Computed values

Within LDA, 3C-CSi (space group No. 216) is found to have a V/N of 10.1 Å³ per atom. In experiments on CSi (F-43m), the volume is 10.35 Å³/atom (diffraction).
Within EAM (force field), purple plague (Al2Au) (uniaxial strain ε = +0.5% along [111]) is found to have a V/N of 19.8 Å³ per atom. When unstrained Al2Au (Fm-3m) is measured, the volume is 18.00 Å³/atom (diffraction).
Within PET-MAD-S 1.6+D3(BJ) (machine-learned potential), tetragonal LiS2Sb (space group No. 123) is found to have a V/N of 19.5 Å³ per atom.
trigonal Al2As3Ga4N3 (space group No. 156) (under biaxial strain of -3% in the (0001) plane) was studied in LDA, where its V/N equals 15.4 Å³ per atom.